| formula | symmetry | expt. | method | result |
|---|---|---|---|---|
| SnNb2O7 | Pnma, orthorhombic | - | r2SCAN+rVV10 | volume 12.1 Å³ per atom |
| La3TiO6 | P-1 | - | r2SCAN+U | mass density 5.76 g/cc; signed distance to the hull of all other phases (positive above) 71 meV atom⁻¹ |
| LiCaCu3Ru3O12 | R-3, rhombohedral | - | r2SCAN+U | net magnetic moment μ 0.30 μB/atom |
| Zn2Fe3In6VO18 | P-62m | - | r2SCAN+U | net magnetic moment μ 0.00 μB/atom |
| Sc2FeNi4AlB2 | P4/mbm, tetragonal | - | a learned potential, on a structure that the potential relaxed and DFT didn't | volume of the MLFF-optimized structure without DFT optimization 11.47 Å³ per atom; formation energy from a machine-learning potential on its own relaxed structure without DFT relaxation -0.554 eV atom⁻¹; ML-potential decomposition energy (negative if stable, structure relaxed by the potential and not by DFT) 35 meV atom⁻¹ |
| Li2Mn2GeO5 | Cmc21, orthorhombic | - | r²SCAN | volume 11.5 Å³ per atom |
| Ni2FeGe | Fm-3m, cubic | Ni2FeGe (alloy, Pm-3m): formation enthalpy -103.2 kJ/mol, or -0.2674 eV/atom (high-temperature direct reaction calorimetry) | r²SCAN | ΔHf -0.14 eV atom⁻¹ |
| Ni4Pd13Sn3 | Imma, orthorhombic | - | r²SCAN | ΔHf -0.27 eV atom⁻¹ |
| BaAlSn3 | C2/m, monoclinic | - | r²SCAN | mass density 5.50 g/cc; signed distance to the hull of all other phases (positive above) 35 meV atom⁻¹; energy of cohesion 3.46 eV atom⁻¹; electronic density of states at the Fermi level N(EF) 0.08 per eV per atom |
| La2MnPN2 | P4/mmm, tetragonal | - | r²SCAN | mass density 6.28 g/cc; energy of cohesion 5.38 eV atom⁻¹ |
| SrNb2 | I4/mmm | - | r²SCAN | ΔHf 0.33 eV atom⁻¹ |
| NiTi2N3 | C2/m, monoclinic | - | r²SCAN | ΔHf -1.22 eV atom⁻¹ |
| Zr2N2Te | P63/mmc, hexagonal | - | HSE | calculated band gap 0.00 eV |
| VMnB2 (0 0 1) surface | Amm2, orthorhombic | - | r²SCAN | specific surface energy 2.91 J/m² |
| SnP2S7 | C2, monoclinic | - | r2SCAN+rVV10 | mass density 2.55 g/cc; signed distance to the hull of all other phases (positive above) 34 meV atom⁻¹; energy of cohesion 3.51 eV atom⁻¹ |
| GaGeBi2 | Pm, monoclinic | - | r2SCAN+rVV10 | ΔHf 0.05 eV atom⁻¹ |